Simulation summary

[r²SCAN+D3(BJ)] CI3F (#62), at p = 4.5 GPa: V/N = 25.6 Å³/atom
[MS2] HfIr (#123): V/N = 16.9 Å³/atom
[GGA-PBEsol] Ag3TiF7 (Cm): V/N = 14.3 Å³/atom
[GGA-PBEsol] α-B (#166), under biaxial strain of +2.4% in the (11-20) plane: V/N = 7.4 Å³/atom; vs experimental value: unstrained B (R-3m): volume 7.32 Å³/atom (diffraction)